Calculated properties

bismuthinite (Bi2S3) (Pnma), on the r2SCAN+rVV10 structure
functional: r2SCAN+rVV10 with independent particles and HSE06's gap
clamped-ion dielectric permittivity ε(∞): 11.7
measured: electronic permittivity 10.9 (orthorhombic)

rutile MnF₂ (P4₂/mnm)
functional: HSE06+D3
remark: D3 may have made this false
clamped-ion dielectric permittivity ε(∞): 2.29
measured: electronic permittivity 2.25 (rutile, single crystal, along c, infrared reflectivity)

antimonselite (Sb₂Se₃)
functional: r2SCAN+D3
clamped-ion dielectric permittivity ε(∞): 15.0
measured: electronic permittivity 13.7 (in the basal plane)

Nb₃LiO₈ (P2₁/c)
functional: HSEsol
clamped-ion dielectric permittivity ε(∞): 4.83

Bi2ZnB2O7 (Pba2)
functional: HSEsol
clamped-ion dielectric permittivity ε(∞): 4.09

CoTa2O6 (P42/mnm)
functional: HSEsol
clamped-ion dielectric permittivity ε(∞): 4.85

ZnBaF₄ (Cmc2₁)
functional: PBEsol
clamped-ion dielectric permittivity ε(∞): 2.57

Gd2CuO4 (I4/mmm), on the r2SCAN structure
functional: PBEsol+U
remark: on the structure from r²SCAN
clamped-ion dielectric permittivity ε(∞): 6.91
measured: electronic permittivity 5.9 (single crystal, in the basal plane, 300 K, infrared reflectance)

monoclinic GaTe (C2/m), on the r2SCAN+rVV10 structure
functional: r2SCAN+rVV10 with independent particles and HSE06's gap
clamped-ion dielectric permittivity ε(∞): 8.94
measured: electronic permittivity 6.2

C-type Sc₂O₃
functional: PBE+D3
clamped-ion dielectric permittivity ε(∞): 4.60
measured: electronic permittivity 4 (from n squared)

cubic perovskite BaLiF₃
functional: HSE06+D3
clamped-ion dielectric permittivity ε(∞): 2.47

tetragonal BaO2 (I4/mmm)
functional: revPBE+D3
clamped-ion dielectric permittivity ε(∞): 3.52

rock salt RbCl
functional: revPBE+D3
clamped-ion dielectric permittivity ε(∞): 2.26
measured: electronic permittivity 2.19 (rock-salt, square of optical refractive index)

Ca₄GdO₁₀B₃ (Cm)
functional: BLYP
clamped-ion dielectric permittivity ε(∞): 3.17

spinel Cr₂CdS₄
functional: HSEsol
clamped-ion dielectric permittivity ε(∞): 7.53
measured: electronic permittivity 7.84 (295 K, infrared reflectance)

perovskite MgKF₃ (Pm3̄m), at the r²SCAN equilibrium geometry
functional: r2SCAN with independent particles and G0W0's gap
clamped-ion dielectric permittivity ε(∞): 1.87
measured: electronic permittivity 1.85 (single crystal, infrared reflectivity at room temperature)